Computed values

Formula & Space group & Case & measured & Theory & Remark & Result \\
\hline
NdSbSe & Pnma, No. 62 & (211) surface plane & - & r²SCAN & - & surface formation energy 0.61 J m⁻² \\
GaPb$_2$Sb & I$\bar{4}$2d, No. 122 & (103) surface plane & - & r²SCAN+rVV10 & - & surface formation energy 0.61 J m⁻² \\
tetragonal strontium molybdate(VI) & - & gap: G0W0 & - & the Bethe-Salpeter equation (on r²SCAN's bands, from G0W0's gap) & - & calculated optical gap (first bright exciton, based on the G₀W₀ band gap) 4.71 eV \\
Co7NiSi16 & Fm-3m & dilute In solute & - & r²SCAN & - & solution energy of In 1.72 eV; enthalpy of solution of In at saturation 1.72 eV; relaxation volume of the In solute 10.6 Å³ \\
Ba$_4$Mg & I4/mmm, No. 139 & (001) surface plane & - & r²SCAN & on the second side of (001), next to Ba & dissociation barrier of adsorbed NH$_3$ (r2SCAN) 0.95 eV; activation barrier E$_a$ for dissociative adsorption of NH$_3$(g) calculated with the r2SCAN functional 0.42 eV; DFT-r2SCAN energy of side-by-side NH$_3$ dissociation products -1.99 eV; transition-state (TS) energy for NH$_3$ splitting at the r2SCAN level 0.425 eV \\
Fe$_2$TiSi & Fm$\bar{3}$m, No. 225 & - & Fe2TiSi (full Heusler L2_1, Fm-3m): band gap = 0.4 eV (film, 300 K, optical absorption) & HSE & - & calculated direct gap E$_g$^dir 2.11 eV \\
Pd$_{13}$Te$_2$ & P$\bar{1}$, No. 2 & ($\bar{2}$11) surface plane & - & r²SCAN & - & surface formation energy 1.18 J m⁻² \\
Sc$_3$AsTe$_2$ & C2/m, No. 12 & - & - & r²SCAN & - & mean atomic volume 23.8 Å³/atom \\
TiNb$_2$C$_2$ & C2/c, No. 15 & - & - & r²SCAN & - & formation energy -0.70 eV per atom \\
LaCuGa3 & I4mm & (100) surface & - & r²SCAN & - & vacuum work function 3.94 eV \\
La3Zn11 & Immm & (123) surface & - & r²SCAN+rVV10 & - & vacuum work function 3.58 eV \\
ScHf & P$\bar{6}$m2, No. 187 & (10$\bar{1}$0) surface plane & - & r²SCAN & - & surface formation energy 1.63 J m⁻² \\
InSbS2 & P21/m & - & - & r²SCAN+rVV10 & - & total magnetic moment per atom 0.00 Bohr magnetons per atom \\
DyRhH$_2$ & P4/mmm, No. 123 & - & - & r²SCAN & 4f moments left out & total magnetic moment per atom 0.00 Bohr magnetons per atom \\
ZnIn$_2$SnP$_4$ & I$\bar{4}$2m, No. 121 & - & - & HSE & - & calculated direct gap E$_g$^dir 1.46 eV; calculated band gap including spin-orbit coupling 1.43 eV \\
NaHoTe$_2$ & R$\bar{3}$m, No. 166 & - & - & HSE & 4f levels left out & calculated band gap E$_g$ 1.80 eV \\